## KZnAs (space group P63/mmc)
LDA results
cell volume per atom: 24.3 Å³ per atom
experiment: volume = 26.43 Å³/atom (diffraction)

## LiHF2 (space group R-3m)
PBE results
cell volume per atom: 8.9 Å³ per atom